We ran EAM (force field) on trigonal Pt-Ni-Cu-Al compound PtNiCuAl₃ in P3m1 and found that its average volume per atom is 13.7 Å³/atom.

Experiment gives unstrained GeO2 (P42/mnm) a volume of 9.26 Å³/atom (diffraction). When tetragonal GeO₂ (uniaxial strain ∥ [100]: -0.8%) is calculated with rigid-ion Morse (force field), the average volume per atom is 9.4 Å³/atom.

When CdZnO2 in Cm (started as Cm (form 2)) is calculated with WC, the average volume per atom is 13.9 Å³/atom.

In experiments on PdGe (Pnma), the volume is 15.75 Å³/atom (diffraction). When MnP-type PdGe in Pnma is calculated with r²SCAN, the average volume per atom is 16.2 Å³/atom.

We ran PET-OMAD-S (machine-learned potential) on trigonal HfZrNbN₃ (hafnium zirconium niobium nitride) in P3m1 (uniaxial strain ∥ [0001]: +3%) and found that its average volume per atom is 11.3 Å³/atom.

We ran GGA-PBE on TaNbGe in P3m1 and found that its average volume per atom is 18.4 Å³/atom.

We ran RPBE on monoclinic SrHfSb₆ (strontium hafnium antimonide) in Cm (pressure: 1.5 GPa) and found that its average volume per atom is 29.3 Å³/atom.

When orthorhombic Ni₅Si₃ (nickel silicide) in Cmmm is calculated with TPSS, the average volume per atom is 10.7 Å³/atom.

Experiment gives unstrained Si (Fd-3m) a volume of 20.02 Å³/atom (diffraction). When hexagonal diamond Si ((0001) plane strained biaxially by +2.4%) is calculated with spline MEAM (force field), the average volume per atom is 20.8 Å³/atom.

When orthorhombic Hg₂ZnTe₃ (mercury zinc telluride) in Imm2 is calculated with MACE-MPA-0 (machine-learned potential), the average volume per atom is 34.5 Å³/atom.

When hexagonal CuN₄Sc₂Si in P6̄m2 is calculated with GGA-PBE, the average volume per atom is 11.8 Å³/atom.

When tetragonal AsBiGa₂ in P4̄m2 (pressure: 1.5 GPa) is calculated with GGA-PBEsol, the average volume per atom is 21.5 Å³/atom.